Calculated properties

| crystal | space group | system | experiment | theory | remark | result |
|---|---|---|---|---|---|---|
| CuRu | R-3m, No. 166 | - | - | PET-OMAD-S (machine-learned potential) | - | atomic volume 12.6 Å³ per atom |
| SnS2 | I-42d | (110) surface, 13.6 Å film | SnS2 (P-3m1): electron affinity 4.16 eV (single crystal, 300 K, slight surface contamination, possible band bending, XPS and IPES) | WC | - | E_vac − E_CBM 5.04 eV |
| (110)-oriented CdAg2Li surface | Fm-3m, No. 225 | slab thickness = 11.7 Å | - | r2SCAN+D3(BJ) | doubtful: it includes the strain energy of another functional's geometry | surface energy 1.02 J/m² |
| Hf2S2SeTe | Pm, No. 6 | neutral sulfur vacancy (site 1 of 2), 24-atom host supercell | - | rev-vdW-DF2 | - | DOS within ~0.4 eV of EF 0.378 states/eV per atom |
| (11-20)-oriented Ga3PAsSb surface | P3m1, No. 156 | slab thickness = 8.1 Å | - | DFT-PBE | - | calculated smallest direct gap 1.232 eV |
| orthorhombic germanium(II) selenide | - | two-dimensional (2D) nanosheet, 3 ML | GeSe (Pnma): electron affinity 4.27 eV (ionisation energy less the band gap) | HSE06@PBE | - | E_vac − E_CBM 3.47 eV |
| ordered Mg0.5Zn0.5Te | P-4m2, No. 115 | cadmium incorporated on the zinc sublattice, substituted fraction x = 1/8 | - | DFT-PBEsol | - | substitutional energy -0.02 eV |
| MoTi3Hf2N6 | Cm, No. 8 | - | - | DFT (r2SCAN) | - | atomic volume 10.4 Å³ per atom |
| ordered GaTe0.5Se0.5 | - | two-dimensional (2D) nanosheet | - | DFT-PBE | - | ⟨dNN⟩ 2.529 Å; thickness excluding van der Waals radii 5.399 Å; lattice constant a 3.987 Å; cell parameter along the b axis 23.14 Å; average nearest-neighbor distance around Te (CN = 3) 2.689 Å; average nearest-neighbor distance around Se (CN = 3) 2.526 Å |
| alpha-germanium(II) sulfide | - | - | volume 20.54 Å³/atom (diffraction) | DFT (LDA) | - | atomic volume 19.0 Å³ per atom |
| Ga3Te2Se | Cm, No. 8 | two-dimensional (2D) nanosheet, 1-layer | - | DFT (LDA) | doubtful | ionization potential 5.33 eV |
| ordered Ga0.5Al1.5O3 | R-3, No. 148 | lead incorporated on the gallium sublattice, substituted fraction x = 1/4 | - | DFT (r2SCAN) | doubtful: it includes the strain energy of another functional's geometry | substitutional energy 5.62 eV |